Sc2Ge2O5 (space group P-3m1)
functional: rev-vdW-DF2
atomic volume: 13.1 Å^3/atom

SnSe (space group Fm$\bar{3}$m, cubic), using the GeSe cell parameters
functional: DFT-PBE
bulk modulus: 109 GPa
experiment: unstrained SnSe (GeS-type orthorhombic (Phase I), Pnma): bulk modulus = 39.8 GPa (powder, 300 K, EOS fit to synchrotron XRD P-V data)

CrN (space group I4/mmm, tetragonal), (001)-plane biaxial strain: +1%
functional: DFT (LDA)
maximum spin magnetic moment on a single atom: 2.078 μ_B
experiment: unstrained CrN (orthorhombic antiferromagnetic, Pnma): ordered moment = 2.36 μB (for Cr, neutron diffraction)

AuRbTe$_2$ (space group P6$_3$/mmc, hexagonal), using the RbYTe$_2$ cell parameters
functional: DFT-PBEsol
average nearest-neighbor distance: 3.134 Å
mean Au-site bond distance (CN = 6): 2.900 Å